DFT results

In2GaSb3 (P3m1, no. 156) was studied in r²SCAN, where its cell length a equals 4.544 angstrom and its length of lattice vector c equals 11.15 angstrom.

Within GGA-PBE, a Cd substitutional on Al (next to 3 As and 1 Sb) in InGaAl2As2Sb2 (Pm, no. 6) (under +1.2% of biaxial strain in the (001) plane (on the ordered crystal's own axes), 1 in 8) is found to have a cell length a of 7.501 angstrom, a b of 4.358 angstrom, a length of lattice vector c of 7.550 angstrom, a mean distance between the dopant and its 4 nearest neighbours of 2.742 angstrom and a relative variation of the volume per atom of 0.741 %.

Experimentally, NiSi (Pmmn) has a = 3.027 Å (powder XRD, on the paper's own axes). Experimentally, NiSi (B31 (MnP type), Pnma) has a density of 5.86 g/cm³. NiSi (Pmmn) was studied in GGA-PBEsol, where its cell length a equals 2.972 angstrom, its b equals 3.267 angstrom, its length of lattice vector c equals 4.680 angstrom, its density equals 6.341 g/cm^3, its average nearest-neighbor distance equals 2.335 angstrom and its shortest interatomic distance equals 2.335 angstrom.

Within r²SCAN+D3(BJ), ordered PtS0.75Se1.25 (P3m1, no. 156) is found to have a cell length a of 3.659 angstrom and a length of lattice vector c of 20.80 angstrom.